NbWMo2 [Fm-3m]; PET-MAD-S 1.6 (machine-learned potential) (remark: without LO-TO splitting); top zone-centre optical mode 209 1/cm
rutile-type osmium(IV) oxide, +2% isotropic strain within the (001) plane; PET-OMAD-S (machine-learned potential) (remark: without LO-TO splitting); top zone-centre optical mode 661 1/cm; vs expt.: unstrained OsO2 (P42/mnm): highest zone-centre phonon = 725 cm⁻¹ (single crystal, 295 K, Raman)
InSc2N3 [P3m1]; PBEsol (remark: without LO-TO splitting); top zone-centre optical mode 632 1/cm
BeCdSSe [P3m1]; PET-OMat-S (machine-learned potential) (remark: without LO-TO splitting); top zone-centre optical mode 503 1/cm
stishovite (silicon dioxide); PBEsol (remark: without LO-TO splitting); top zone-centre optical mode 924 1/cm; vs expt.: highest zone-centre phonon = 966.2 cm⁻¹ (Raman)
niobium monophosphide [I41md], under an applied pressure of 12 GPa; PET-OMAD-S (machine-learned potential) (remark: without LO-TO splitting); top zone-centre optical mode 422 1/cm; vs expt.: NbP (non-centrosymmetric body-centred tetragonal (NbAs type), I41md) at ambient pressure: highest zone-centre phonon = 389.2 cm⁻¹ (single crystal, 300 K, polarized micro-Raman)
alpha-ditantalum carbide [P-3m1], -1.2% isotropic strain within the (0001) plane; r2SCAN (remark: without LO-TO splitting); top zone-centre optical mode 672 1/cm
L12 ScAl3 [Pm-3m], at 2.5 GPa; r2SCAN (remark: without LO-TO splitting); top zone-centre optical mode 359 1/cm